Simulation summary

formula	space group	theory	volume per atom [Å³/atom]	experiment
Na2LiSbCl6	R3, #146	r2SCAN+rVV10	24.0	-
RhPd3As2	Ibam, #72	DFT-r2SCAN	15.8	-
Ca3Pm2UAs6	C2/m	r2SCAN+rVV10	25.9	-
LiHgSeI	Pmma	r2SCAN+rVV10	30.1	-
Sc2Bi	P4/nmm, #129	DFT-r2SCAN	24.6	-
C20H22N4O6S2	P-1, #2	r2SCAN+rVV10	9.8	-
Na2U2VS6	C2/m, #12	DFT-r2SCAN	23.6	-
Cr3Co2N	P4_132, #213	DFT-r2SCAN	10.9	-
BaMgZn4Al2	R-3m	DFT-r2SCAN	20.8	-
Cu5GaP	P4/mmm	DFT-r2SCAN	12.7	-
ZrTaCN	R3m	DFT-r2SCAN	11.7	-
RaZrO3	Pm-3m, #221	DFT-r2SCAN	15.3	-
YRuIn5	P4/mmm	DFT-r2SCAN	22.9	-
TbPtIn	P-62m, #189	DFT-r2SCAN	21.7	-
LiAgBr4	C2/c, #15	r2SCAN+rVV10	26.4	-
Ba6Y2Ti4O17	P6_3/mmc, #194	DFT-r2SCAN	15.6	volume = 15.50 Å³/atom (diffraction)
SrCa14Y	Amm2, #38	DFT-r2SCAN	43.1	-
CaSn2F6	P-1, #2	r2SCAN+rVV10	16.0	volume = 16.73 Å³/atom (diffraction)
V5Rh4Pd	P4/mmm	DFT-r2SCAN	13.6	-
VI3	C2/c	r2SCAN+U+rVV10	35.9	-
Rb2TeI2Br4	I4/mmm, #139	r2SCAN+rVV10	37.2	-
SrMg4Ag	Pmma	DFT-r2SCAN	26.0	-
Tl2ErInI6	R3, #146	r2SCAN+rVV10	43.9	-
NbW	Cmmm, #65	DFT-r2SCAN	16.8	-